We ran rVV10 on a two-dimensional crystal of monoclinic ordered Hf0.5Zr0.5SSe (space group No. 12) (3L) and found that its ionisation energy is 6.00 eV.
When the (001) surface of Hf2VC3 (space group I4/mmm) (13.3 Å film) is calculated with PBEsol+DMFT, the largest persistent d-electron local moment in the paramagnet is 0.164 Bohr magnetons, the maximum equal-time d-shell moment is 1.735 Bohr magnetons and the ratio of the quasiparticle effective mass to the band mass is 1.145.
We ran DFT (r2SCAN) on As substituting for Sb in CaPtSb (space group Pnma) (12.5% As) and found that its density of states N(E) averaged over approximately EF ± 0.4 eV is 0.372 states/eV per atom.
When the trigonal La3As2S (10-10) surface (space group No. 164) (11.1 Å slab) is calculated with hybrid DFT (HSE06), the theoretical energy band gap is 0.00 eV.
We ran sX-LDA on a two-dimensional crystal of orthorhombic InSb3S6 (space group No. 36) (2L) and found that its ionisation energy is 6.35 eV.
We ran hybrid DFT (HSE06) on Li substituting for Hg in HgZn2S3 (space group P21) (1 in 4) and found that its theoretical max. energy gap near EF is 2.165 eV and its theoretical gap between the highest occupied and lowest unoccupied levels is 0.000 eV.
We ran MACE-MPA-0 (machine-learned potential) on monoclinic In2Cs2As2O (space group No. 12) and found that its G_Hill is 14.76 GPa, its VRH-averaged elastic modulus E is 36.79 GPa, its Voigt-Reuss-Hill Poisson ratio ν_VRH is 0.246, its longitudinal wave velocity of the polycrystalline aggregate is 2.925 km s⁻¹, its transverse sound velocity vt of the polycrystalline aggregate is 1.698 km s⁻¹ and its Debye temperature from elastic constants is 179.3 K.
We ran DFT (PBEsol) on a two-dimensional crystal of TiZr2S6 and found that its ionisation energy is 6.15 eV.
When the (111) surface of K2Po (space group Fm-3m) (4.8 Å film) is calculated with r2SCAN+D4, the ionisation energy is 3.51 eV.
We ran DFT (PBEsol) on trigonal MnBaP2Se8 (space group No. 147) and found that its E_f is -0.48 eV atom⁻¹.
We ran BEEF-vdW on a V_La^0 center in tetragonal Cr2LaSi2C (space group No. 123) (24-atom supercell) and found that its density of states N(E) averaged over approximately EF ± 0.4 eV is 0.613 states/eV per atom, its near-EF spin polarization is -1.30 %, its total spin moment per cell is 7.31 Bohr magnetons and its largest on-site spin moment is 1.091 Bohr magnetons.
We ran DFT (r2SCAN) on a V_Si^0 center (site 6 of 12) in triclinic GeSi12C3 (space group No. 1) (32-atom supercell) and found that its maximum atomic displacement in the host lattice is 1.312 Å.
We ran AM05 on triclinic ordered Sr2Si0.75Ge0.25O4 (space group No. 1) (remark: doubtful: it includes the strain energy of another functional's geometry) and found that its E_f is -3.04 eV atom⁻¹.
When chalcopyrite AgAlSe2 (space group I-42d) is calculated with DSH, the theoretical energy band gap is 2.74 eV. In experiments on it, the band gap is 2.7 eV (powder, diffuse reflectance).
We ran DFT (LDA) on the monoclinic Al5NAs4 (010) surface (space group No. 8) (7.7 Å slab) and found that its theoretical energy band gap is 1.30 eV.
When the tetragonal Sc2YN3 (100) surface (space group No. 129) (8.2 Å slab) is calculated with hybrid DFT (HSE06), the ionisation energy is 3.14 eV.
We ran optB86b-vdW on an In_Ga center (site 4 of 6) in triclinic ordered GaP0.5Sb0.5 (space group No. 1) (sublattice concentration 1/12) and found that its theoretical gap between the highest occupied and lowest unoccupied levels is 0.041 eV.
When monoclinic SnGaFe12 (space group No. 10) is calculated with DFT (PBEsol), the density of states N(E) averaged over approximately EF ± 0.4 eV is 0.876 states/eV per atom, the near-EF spin polarization is -1.71 %, the largest on-site spin moment is 2.379 Bohr magnetons and the Fe6Ga–Fe6Sn mixing energy (R-3m endmembers as reference) is 2.858 meV per atom.
When monoclinic Pt6Na6K6SbTe11 (space group No. 8) is calculated with DFT (PBEsol), the largest on-site spin moment is 0.203 Bohr magnetons.
When monoclinic ZnAg8Au2 (space group No. 12) is calculated with PET-MAD-S 1.6 (machine-learned potential), the bulk elastic modulus is 91 GPa.
We ran DFT (LDA) on Pt substituting for Rh in Ba2RuRhGe2 (space group P-4m2) (1 in 4) and found that its density of states N(E) averaged over approximately EF ± 0.4 eV is 0.601 states/eV per atom.
We ran DFT (r2SCAN) on trigonal Nb3Ta4ZrN8 (space group No. 156) and found that its unit cell dimension a is 2.980 Å and its lattice parameter c is 22.41 Å.
When the tetragonal InPd2Y2 (100) surface (space group No. 127) (7.7 Å slab) is calculated with MS-B86bl (remark: doubtful: it includes the strain energy of another functional's geometry), the surface energy is 1.33 J/m2.
When tetragonal InRu3Sc4 (space group No. 123) is calculated with hybrid DFT (HSE06), the density of states N(E) averaged over approximately EF ± 0.4 eV is 0.413 states/eV per atom.
We ran hybrid DFT (HSE06) on the tetragonal Pd5Fe3 (110) surface (space group No. 123) (5.7 Å slab) (remark: doubtful) and found that its electron work function is 4.40 eV.
When a W_Mo center in cubic Cr4MoNb (space group No. 216) (sublattice concentration 1/4) is calculated with DFT (r2SCAN), the unit cell dimension a is 6.840 Å, the ⟨d⟩ from the doped site to its 16 NNs is 2.865 Å and the relative change in volume per atom is -0.045 %.
When an As_P^0 center (site 3 of 4) in rhombohedral ordered In0.25Ga0.75P0.5As0.5 (space group No. 160) (relative to the pure elements, supercell of 48 atoms) is calculated with hybrid DFT (HSE06) (remark: doubtful: it includes the strain energy of another functional's geometry), the ΔEf is -0.01 eV.
We ran HSEsol on a two-dimensional crystal of trigonal tin(II) bromide (SnBr2) (space group No. 164) (4L) and found that its theoretical lowest direct bandgap is 2.758 eV. Measurements on bulk SnBr2 (Pnma) find a band gap of 3.4 eV (powder, 300 K, diffuse reflectance).
When the monoclinic GaCd2CuS4 (010) surface (space group No. 8) (7.8 Å slab) is calculated with DFT (PBEsol), the electron affinity χ is 4.14 eV.
When the (100) facet of orthorhombic silver thioarsenate (Ag3AsS4) (space group No. 31) (3.9 Å slab) is calculated with DFT (PBEsol), the surface energy is 0.44 J/m2.
When the monoclinic Bi2In2Ba2P (010) surface (space group No. 12) (4.3 Å slab) is calculated with hybrid DFT (HSE06), the density of states N(E) averaged over approximately EF ± 0.2 eV is 0.511 states/eV per atom.
When monoclinic ordered BaMg2Te2.5S0.5 (space group No. 5) is calculated with hybrid DFT (HSE06), the BaMg2S3–BaMg2Te3 mixing energy (Immm endmembers as reference) is 17.16 meV per atom.